DFT results

calcite-type gallium borate by DFT-PBEsol -> lowest optical phonon frequency at Γ (imaginary shown as negative) 214.9 1/cm
rock salt thallium(I) iodide by WC -> calculated E_gap 2.1 eV; vs lab value: TlI (Cmcm): band gap = 2.87 eV (single crystal, 2 K, polarised reflectance)
Pb3HfZr2O9 (P3m1), +3% biaxial strain in the (0001) plane, other dimensions held by DFT-PBEsol -> average electron effective mass 0.39 mₑ
WMoO6 (Cmm2) by DFT-r2SCAN (remark: doubtful) -> mh* (harmonic average over directions) 1.664 mₑ
alpha-BaSnP₂O₈, +0.8% uniaxial strain along [001] by DFT-PBEsol -> strain energy 0.313 meV per atom, applied uniaxial stress (σ > 0 for tension) 0.848 GPa
MnFe₂Co₂Ni₇ (No. 38), -2.4% biaxial strain in the (001) plane by DFT-PBEsol -> V/N 10 Å³/atom
PbSnSTe (No. 160) by PET-OMAD-S (machine-learned potential) -> elastic constant C44 41.70 GPa, ν_VRH 0.289, polycrystalline longitudinal elastic wave velocity vl 3.287 km/s, transverse elastic wave velocity in the polycrystal 1.792 km/s, elastic-constant Debye temperature TD 195.3 K
Ta₆ZrSiC₄ (No. 187), on the lattice of Ta6AlSiC4 by DFT-PBE -> calculated E_gap 0.0 eV